First-principles data

According to r²SCAN+rVV10, Rb2HfBr6 in P6_3mc has a net spin moment of 0.00 μB per atom.
At the r2SCAN meta-GGA level, Ca2ScO3 in C2/m shows a cell volume per atom of 12.6 Å3/atom.
According to r2SCAN meta-GGA, TaMoB2 in Amm2 has a net spin moment of 0.00 μB per atom.
According to r²SCAN+rVV10, BaCu2S2 in P-3m1 has a frequency of the lowest-lying optical mode of 59 cm-1, a max. Gamma-point phonon frequency (incl. LO/TO splitting) of 310 cm-1 and a frequency of Cu vibrating in phase with its periodic images of 99 cm-1.
At the r²SCAN+U level, LiNiO2 in P2_1/c shows a cell volume per atom of 8.3 Å3/atom.
At the r2SCAN meta-GGA level, MgBeF4 in I-4 (remark: without LO-TO splitting) shows a maximum zone-center phonon frequency (no LO-TO splitting) of 811 cm-1.
At the r²SCAN+rVV10 level, Rb2C6H in P-3m1 shows a net spin moment of 0.00 μB per atom.
According to r2SCAN meta-GGA, KBaNbO4 in Pna2_1 has a net spin moment of 0.00 μB per atom.
At the r²SCAN+rVV10 level, orthorhombic SiSe2 in Ibam shows a highest zone-centre vibrational wavenumber excluding the longitudinal-optical (LO) shift of 505 cm-1, a wavenumber of the most intense Raman band in the 120–400 cm⁻¹ region of 244 cm-1, a Raman scattering efficiency of the strongest peak in the 120–400 cm⁻¹ range of 1784.8 10⁻⁹ per cm and steradian, a Raman efficiency summed over all non-longitudinal modes between 120 and 400 cm⁻¹ of 2196.6 10⁻⁹ per cm and steradian and a fraction of the full spectrum's integrated Raman intensity due to the strongest line from 120 to 400 cm⁻¹ of 52 %. Measurements on SiSe2 (Ibam) find a highest zone-centre phonon of 515 cm⁻¹ (bulk chain structure of edge-sharing tetrahedra, Raman).
At the a learned potential, at 300 K with vibrations, on a structure that the potential relaxed and DFT didn't level, Mg2Pd5CdPb2 in R3m shows a vibrationally corrected equilibrium volume at 300 K (machine learning interatomic potential) of 17.23 Å3/atom.
At the DFT (PBEsol) level, KNa2S in P-3m1 shows a smallest principal value of the phonon-limited resistivity tensor at 300 K of 11.61 uOhm cm, a ρ_max/ρ_min over crystal directions of 186.79, a phonon-limited electrical resistivity at 77 K from the Ziman formula of 3.37 uOhm cm, a relative temperature coefficient of the electron-phonon resistivity, d(ln ρ)/dT, at 300 K of 0.35 % per K, an electron mean free time in the Drude model at 300 K of 48.0 fs and a PBEsol plasma energy of 2.42 eV.
At the r2SCAN meta-GGA level, AgTaF6 in R-3 shows a volumetric mass density of 5.17 g/cm3 and a cohesive energy of 4.97 eV per atom.
According to r2SCAN meta-GGA, Ba4Nb10O25 in I-4 has an energy width ΔE of the transparent range above the lowest plasmon resonance of 3.22 eV, a width of the photon-energy range with indefinite permittivity of 0.00 eV, a chroma of 21, a L* value of 46, an a* of 18 and a color coordinate b* of 11.
According to HSE06 hybrid DFT, K2NaCl3 in P-3m1 has a computed band gap E_g of 6.52 eV.
At the r2SCAN meta-GGA level, Hf2AuBe2 in I4/mmm shows a ΔE_f of 0.12 eV per atom.
At the r²SCAN+rVV10 level, Ru2GaAl3 in P4mm shows a volumetric mass density of 7.15 g/cm3, a cohesive energy of 5.26 eV per atom and a density of states at the Fermi level of 0.059 per eV per atom.
At the BEEF-vdW against the same mixture level, Ni3In2Se2 shandite (compare: mixture) shows a reaction energy for formation from competing phases with the BEEF-vdW functional of 8 meV/atom.
According to vdW-DF-cx, La2O2Se in P-3m1 has a volumetric mass density of 6.37 g/cm3.
At the r²SCAN+rVV10 level, MoPb12S2 in R3m shows a volumetric mass density of 10.55 g/cm3, a cohesive energy of 3.45 eV per atom and a density of states at the Fermi level of 0.485 per eV per atom.
At the HSE06 hybrid DFT level, SbTeCl in P3m1 shows a computed direct band gap of 1.53 eV.
According to r2SCAN meta-GGA, KLaO2 in Fd-3m has a ΔE_f of -2.86 eV per atom.
According to HSE06 hybrid DFT, RbO2H in Cmc2_1 has a computed band gap E_g of 4.73 eV.
According to PBEsol with the coupling to phonons, Ba2AgS2Br2 in I4/mmm has an electronic specific heat coefficient γ of 2.03 mJ/(mol K²).
According to r2SCAN meta-GGA, K2Pb2O3 in R32 has a net spin moment of 0.00 μB per atom.
According to r2SCAN meta-GGA, CeRhPN in P4/nmm has a net spin moment of 0.00 μB per atom.
At the HSE06 hybrid DFT level, Al2TeS4 in C2/m shows a computed band gap E_g of 2.27 eV.
According to DFT (PBE), KCu2S2 in C2/m has a net spin moment of 0.00 μB per atom.
According to r2SCAN meta-GGA, Ac2O2Te in I4/mmm has a cell volume per atom of 24.7 Å3/atom.
According to r2SCAN meta-GGA, ZnGeO3 ilmenite has a smallest principal effective mass of holes of 1.87 m_e, a m_h* along the heaviest direction of 4.49 m_e, a separation ΔE between the top valence band and the next lower band at the hole band edge of 0.32 eV, a smallest splitting between the lowest and next conduction bands near the conduction band minimum of 3.66 eV and a minimum VB1–VB2 splitting over states near the VBM of 0.00 eV.
At the r²SCAN+rVV10 level, SrBe2N2 in I4/mcm shows a m_h* along the heaviest direction of 13.04 m_e, a separation ΔE between the top valence band and the next lower band at the hole band edge of 0.48 eV, a smallest splitting between the lowest and next conduction bands near the conduction band minimum of 1.14 eV, a minimum VB1–VB2 splitting over states near the VBM of 0.08 eV, an absolute CBM offset between spin channels of 0.00 eV and an energy separation between the VBM and the opposite-spin valence band edge of 0.00 eV.
According to r2SCAN meta-GGA, Li3AuN6 in P3m1 has a cell volume per atom of 12.1 Å3/atom.
According to harmonic phonons in HSE06 (as a correction to r²SCAN's), K3NpO4(OH)2 in Pccn has an average Np force constant calculated with the HSE06 hybrid functional of 977 N/m and a HSE06-calculated single-axis √⟨u²⟩ of Np at T = 298 K of 0.095 angstrom.